DFT results

lanthanum diselenide (LaSe$_2$) (P4/nmm, no. 129) / r2SCAN-L (remark: doubtful: the cell isn't fully relaxed) / V/N 25.8 A^3/atom
Mn5Pd (P-3m1) / r2SCAN (remark: doubtful) / V/N 11.3 A^3/atom
Pt$_3$Ag$_5$ (Cmmm, no. 65) / EAM (force field) / V/N 15.6 A^3/atom
RuAgCu2 (P2/m), +1.2% biaxial strain in the (001) plane / r2SCAN / V/N 13.8 A^3/atom
lithium hexafluoromolybdate(IV) (Li$_2$MoF$_6$) (P312, no. 149), -1.5% biaxial strain in the (0001) plane / PET-OMat-S (machine-learned potential) / V/N 11.7 A^3/atom; vs expt.: unstrained Li2MoF6 (P42/mnm): volume 11.21 Å³/atom (diffraction)
ZnHg$_2$SSe$_2$ (P3m1, no. 156) / LDA / V/N 19.8 A^3/atom
Hf$_3$Zr$_2$MnGaSb$_2$ (Amm2, no. 38), spins alternating (100) planes / HSE03 / V/N 21.7 A^3/atom
CaAg2 (Imma), +2% biaxial strain in the (001) plane / r2SCAN / V/N 23.5 A^3/atom; vs expt.: unstrained CaAg2 (Imma): volume 23.05 Å³/atom (diffraction)
pyrite-type iridium diselenide / revTPSS / V/N 18.3 A^3/atom; vs expt.: IrSe2 (Pnma): volume 19.35 Å³/atom (diffraction)
Mg$_4$Pt$_2$GaSn (P$\bar{6}$m2, no. 187) / SevenNet-0 (machine-learned potential) / V/N 19.0 A^3/atom
In$_2$Al$_3$NSb$_4$ (R3m, no. 160) / MACE-MPA-0 (machine-learned potential) / V/N 28.1 A^3/atom
PtNiAl2 (P4/mmm), P4/mmm order with 67% unlike pairs / PET-OMat-S (machine-learned potential) / V/N 13.5 A^3/atom
La$_2$PdAs$_2$ (P6$_3$/mmc, no. 194), +1% biaxial strain in the (0001) plane / r2SCAN / V/N 25.7 A^3/atom
K4HgP2 (R-3m), -0.5% biaxial strain in the (11-20) plane / PBEsol / V/N 34.7 A^3/atom; vs expt.: unstrained K4HgP2 (R-3m): volume 35.78 Å³/atom (diffraction)
Hf$_3$VRh$_4$ (I4/mmm, no. 139) / r2SCAN (remark: doubtful) / V/N 16.5 A^3/atom
RbKNaP (P63mc) / LDA / V/N 29.4 A^3/atom